Crystal & Space group & Method & Mean atomic volume [Å³/atom] & measured \\
\hline
RuCo3Ni3 & I4mm & PBEsol & 11 & - \\
tetragonal intermetallic HfTi$_{4}$Zn$_{5}$ & P4/mmm, No. 123 & PET-OMat-S (machine-learned potential) & 16 & - \\
rhombohedral intermetallic Ni$_{2}$Sn$_{3}$ & R-3c, No. 167 & LDA & 19 & - \\
rhombohedral BeHgS$_{2}$ (beryllium mercury sulfide) & R3m, No. 160 & r2SCAN & 20 & - \\
trigonal LiRhS$_{2}$ (lithium rhodium sulfide) & P-3m1, No. 164 & MACE-MPA-0 (machine-learned potential) & 16 & - \\
monoclinic SrCu$_{3}$Ge$_{2}$ (strontium copper germanide) & C2/m, No. 12 & PBEsol & 17 & - \\
monoclinic La$_{2}$Lu$_{2}$Te$_{2}$SeS & P2/m, No. 10 & r2SCAN & 27 & - \\
tetragonal Ru$_{2}$Pt$_{2}$CuAgAl$_{12}$ & I4mm, No. 107 & MACE-MPA-0 (machine-learned potential) & 18 & - \\
orthorhombic Cd$_{4}$SeS$_{3}$ & Amm2, No. 38 & PBEsol & 26 & - \\
KAuC2 & P4/mmm & LDA & 21 & - \\
tetragonal Ti$_{2}$MoGe$_{2}$ (titanium molybdenum germanide) & P4/mbm, No. 127 & PBEsol & 15 & - \\
tetragonal intermetallic HfTi$_{2}$Ga$_{2}$ & P4/mbm, No. 127 & r2SCAN+SOC & 17 & - \\
tetragonal Hf$_{4}$NiGe (hafnium nickel germanide) & I422, No. 97 & MACE-MPA-0 (machine-learned potential) & 19 & - \\
tetragonal intermetallic Fe$_{13}$Co$_{3}$ & P4/mmm, No. 123 & r2SCAN+rVV10 & 11 & - \\
cubic intermetallic MgPd$_{2}$Cu & Fm-3m, No. 225 & EAM (force field) & 16 & - \\
monoclinic RuFeP$_{4}$ (ruthenium iron phosphide) & P2/m, No. 10 & SevenNet-0 (machine-learned potential) & 14 & - \\
monoclinic YWAs$_{3}$ (yttrium tungsten arsenide) & P2$_{1}$/m, No. 11 & r2SCAN & 30 & - \\
tetragonal Cs$_{2}$Rb$_{2}$OBr$_{2}$ & I4/mmm, No. 139 & PBEsol & 38 & - \\
rhombohedral intermetallic SrPtAl$_{2}$ & R-3m, No. 166 & PBEsol & 22 & - \\
Pb10TeSSe8 & P-1, No. 2 & GFN1-xTB (tight binding) & 26 & - \\
orthorhombic intermetallic Ca$_{6}$Pt$_{5}$Au & Immm, No. 71 & PBEsol & 21 & - \\
tetragonal Zr$_{8}$Ga$_{2}$BC & P422, No. 89 & r2SCAN & 18 & - \\
monoclinic ScBiSe$_{3}$ (scandium bismuth selenide) & Cm, No. 8 & r2SCAN+D3(BJ)-ATM & 27 & - \\
Sc8Se3S3 & C2/m & PBEsol & 20 & - \\
Ga2AlAsSe3 & Cm & HSE06 & 25 & - \\
chalcopyrite magnesium silicon arsenide & I-42d, No. 122 & HSE06 & 23 & - \\
cubic Sr$_{8}$N$_{4}$O & F-43m, No. 216 & MACE-MPA-0+D3(BJ) (machine-learned potential) & 24 & - \\
cubic Cs$_{2}$NaAlF$_{6}$ & Fm-3m, No. 225 & PBEsol & 16 & Cs2NaAlF6 (R-3m): volume = 16.46 Å³/atom (diffraction) \\
tetragonal intermetallic AgAl$_{8}$ & I4/mmm, No. 139 & EAM (force field) & 17 & - \\
trigonal RbCdBiBr$_{6}$ (rubidium cadmium bismuth bromide) & P312, No. 149 & HSE06 & 40 & - \\
monoclinic Fr$_{3}$Cu$_{2}$AgSb$_{2}$ (francium copper silver antimonide) & C2/m, No. 12 & N12 & 37 & - \\
CaMg2CdTe3Se & Immm & r2SCANh & 27 & - \\